DFT results

## BiRuO4 (No. 14)
PBEsol+U, on the structure from r2SCAN+U results
high-frequency relative permittivity: 18.05

## Pb2TiO4 (No. 135)
r2SCANh results
high-frequency relative permittivity: 5.45
lowest zone-center optical phonon frequency: -81 cm⁻¹
highest optical phonon frequency for q → 0 including the nonanalytic term: 670 cm⁻¹

## BaPbTi2O6 (No. 186)
r2SCANh results
high-frequency relative permittivity: 5.44
lowest zone-center optical phonon frequency: -23 cm⁻¹
highest optical phonon frequency for q → 0 including the nonanalytic term: 825 cm⁻¹

## Tm2W3O12 (No. 32)
r2SCANh results
high-frequency relative permittivity: 3.03

## Ti6O11 (No. 1)
HSE06, on the structure from r2SCAN+U results
high-frequency relative permittivity: 6.63

## InSb3S6 (No. 11)
r²SCAN results
high-frequency relative permittivity: 9.28

## tetragonal perovskite PbTiO3
HSE06 results
high-frequency relative permittivity: 5.23
lowest zone-center optical phonon frequency: 100 cm⁻¹
highest optical phonon frequency for q → 0 including the nonanalytic term: 920 cm⁻¹
experiment: electronic permittivity = 7 (300 K)

## AgPa3N4S2 (P-3m1)
HSE06 results
high-frequency relative permittivity: 8.59
lowest zone-center optical phonon frequency: 38 cm⁻¹
highest optical phonon frequency for q → 0 including the nonanalytic term: 721 cm⁻¹

## BiTe4I (No. 156)
r²SCAN results
high-frequency relative permittivity: 16.70
lowest zone-center optical phonon frequency: 12 cm⁻¹
highest optical phonon frequency for q → 0 including the nonanalytic term: 174 cm⁻¹

## CaCdSiS4 (No. 40)
r²SCAN results
high-frequency relative permittivity: 5.15

## LiSrAsO4 (P63)
r²SCAN results
high-frequency relative permittivity: 2.84
lowest zone-center optical phonon frequency: 64 cm⁻¹
highest optical phonon frequency for q → 0 including the nonanalytic term: 909 cm⁻¹
mean polar phonon frequency: 124 cm⁻¹

## HfSnO3 (R3m)
HSE06 results
high-frequency relative permittivity: 4.92
lowest zone-center optical phonon frequency: 135 cm⁻¹
highest optical phonon frequency for q → 0 including the nonanalytic term: 668 cm⁻¹

## HgTi2O5 (No. 2)
r2SCANh results
high-frequency relative permittivity: 3.42
lowest zone-center optical phonon frequency: 29 cm⁻¹
highest optical phonon frequency for q → 0 including the nonanalytic term: 983 cm⁻¹

## ordered K0.5Na0.5NbO3 (No. 146)
r²SCAN results
high-frequency relative permittivity: 4.83
lowest zone-center optical phonon frequency: 64 cm⁻¹
highest optical phonon frequency for q → 0 including the nonanalytic term: 921 cm⁻¹
mean polar phonon frequency: 132 cm⁻¹
experiment: K0.5Na0.5NbO3 (alloy, Amm2): electronic permittivity = 4.8 (99% dense, 295 K, oscillator fit to infrared reflectivity and THz spectra)

## trirutile ZnTa2O6
r2SCANh results
high-frequency relative permittivity: 4.79
lowest zone-center optical phonon frequency: 29 cm⁻¹
highest optical phonon frequency for q → 0 including the nonanalytic term: 906 cm⁻¹

## SmY2Ta3O12 (No. 15)
r²SCAN results
high-frequency relative permittivity: 4.29
lowest zone-center optical phonon frequency: 51 cm⁻¹
highest optical phonon frequency for q → 0 including the nonanalytic term: 834 cm⁻¹
wavenumber of the lowest infrared-active vibration: 144 cm⁻¹
static birefringence: 1.91